First-principles data

monoclinic Co₈RhPt (P2₁/m), 2/2 SL; MACE-MPA-0 (machine-learned potential); cell volume per atom 11.9 Å^3/atom
orthorhombic Pd₅Fe (Cmmm); r2SCAN meta-GGA; density of states within about 0.4 eV of the Fermi energy 0.762 states/eV per atom; degree of spin polarisation around EF -42.78 %; maximum spin magnetic moment on a single atom 3.542 Bohr magnetons
orthorhombic SnZnCo (Amm2); MACE-MPA-0 (machine-learned potential); cell volume per atom 17.1 Å^3/atom
orthorhombic NiFeTa₃ (Cmme), 2/2 SL; HSE06 hybrid DFT; computed band gap 0.00 eV
rhombohedral TiCaSb₂ (R3̄m); HSE06 hybrid DFT; density of states within about 0.4 eV of the Fermi energy 0.237 states/eV per atom
D022 Al₃Ta (I4/mmm); DFT (PBEsol); cell volume per atom 15.6 Å^3/atom; vs measured: volume = 15.75 Å³/atom (293 K, diffraction)
cubic InNi₄Sb (F4̄3m); vdW-DF-cx (remark: doubtful: the average over energy may be far from the value at the Fermi level itself, and can even change the other way); density of states within about 0.4 eV of the Fermi energy 0.873 states/eV per atom
orthorhombic ordered Ga₂Se₂Te₀.₅S₀.₅ (Imm2), 1/1 SL; DFT-LDA; directional harmonic mean hole mass ⟨1/mh*⟩⁻¹ 0.424 mₑ
rhombohedral ordered Hf₁.₅Zr₁.₅N (R3̄), 2/2 SL; DFT (PBEsol); cell volume per atom 17.3 Å^3/atom
orthorhombic ordered GaAs₀.₅P₀.₅ (Pmc2₁), 1/1 SL; HSE03; computed band gap 1.56 eV; vs measured: GaAs0.5P0.5 (alloy, F-43m): band gap = 2.0 eV (300 K)
Ni2In3 (P-3m1); HSE06 hybrid DFT; cell volume per atom 17.6 Å^3/atom; vs measured: volume = 17.65 Å³/atom (diffraction)
CrMoO4 (R3m), 1 + 1 superlattice; LDA (VWN); computed band gap 0.00 eV
WZ InP; HSE06 hybrid DFT; computed band gap 1.54 eV; vs measured: InP (P63mc): band gap = 1.42 eV (nanostructure, 300 K, photoluminescence)
monoclinic ordered Hf₀.₅Zr₀.₅O₂ (Pm), 3/3 SL; HSE06 hybrid DFT; electron band mass 1.14 mₑ
orthorhombic ordered LaCoSi₁.₅Ge₁.₅ (Pmn2₁), 2/2 SL; PET-OMat-S (machine-learned potential); GH 57.86 GPa; Hill-averaged Young's modulus 145.8 GPa; polycrystalline Poisson's ratio ν (Hill average) 0.260; polycrystalline longitudinal elastic wave velocity vl 5.249 km/s; S-wave velocity of the polycrystalline material 2.990 km/s; θD^el 378.2 K
tetragonal ordered Zr₀.₅Ti₀.₅Al₃ (P4/nmm), 2/2 SL; r2SCAN meta-GGA; cell volume per atom 16.4 Å^3/atom
cubic Pd₂AlCd (Fm3̄m); PET-MAD-S 1.6 (machine-learned potential); E_f -0.63 eV/atom
Mn10FeCo (Cmmm), 2 + 2 superlattice; DFT (PBEsol) (remark: doubtful); ρ 8.691 g/cc; mean nearest-neighbour distance 2.433 angstrom; unit-cell parameter a 3.486 angstrom; unit cell dimension b 10.60 angstrom; c 13.74 angstrom; average bond length from Co to its 12 closest atoms 2.444 angstrom
trigonal CuZr₂AsP (P3m1), 2/2 SL; HSE06 hybrid DFT; cell volume per atom 17.1 Å^3/atom
NbIrSi (Pnma); HSE06 hybrid DFT; computed band gap 0.00 eV
Al2SnBi2 (I4/mmm); PET-OMAD-S (machine-learned potential); incompressibility 55 GPa
MgTaPtAu (P4mm), 3 + 3 superlattice; WC; density of states within about 0.4 eV of the Fermi energy 0.484 states/eV per atom
rhombohedral WNbB₄ (R3m), 1/1 SL; DFT (PBEsol); cell volume per atom 9.4 Å^3/atom
monoclinic ordered ZnIn₀.₅Ga₀.₅PO (Pm), 2/2 SL; DFT (PBEsol); optical reflectivity at a wavelength of 589 nm 27.49 %; refractive index n (λ = 589 nm) 3.018; k at 589 nm 0.710; refractive index n (λ = 193 nm) 1.780; k at 193 nm 2.108
trigonal Rb₂Pb₂AsBi (P3m1); PET-MAD-S 1.6 (machine-learned potential); incompressibility 21 GPa
rhombohedral PbLiNaGeBr₃Cl₃ (R3), 1/1 SL; GAM; E_f -1.24 eV/atom
CaLaCu2Ge4 (Amm2); PET-OMat-S (machine-learned potential); θD^el 291.1 K
orthorhombic ordered Hf₀.₅Ti₀.₅In₀.₅Al₀.₂₅Ga₀.₂₅ (Pmm2), 2/2 SL; HSE06 hybrid DFT; cell volume per atom 18.7 Å^3/atom
Te2As2S, sheet, two layers, parallel, Te over As; DFT-LDA; EA 4.34 eV
orthorhombic AuKRbP (Ama2); HSE06 hybrid DFT; ρ 4.825 g/cc; mean nearest-neighbour distance 2.895 angstrom; unit-cell parameter a 6.400 angstrom; unit cell dimension b 7.500 angstrom; c 10.11 angstrom; average bond length from Au to its 2 closest atoms 2.400 angstrom
hexagonal YbKSe₂ (P6₃/mmc); SevenNet-0 (machine-learned potential) (remark: doubtful: it relaxed to a cell whose proportions differ from the given one's by over 8%); E_f -1.32 eV/atom
monoclinic WTaAs₂ (P2₁/c), 2/2 SL; r2SCAN meta-GGA; average bond length from W to its 8 closest atoms 2.671 angstrom; average bond length from Ta to its 8 closest atoms 2.721 angstrom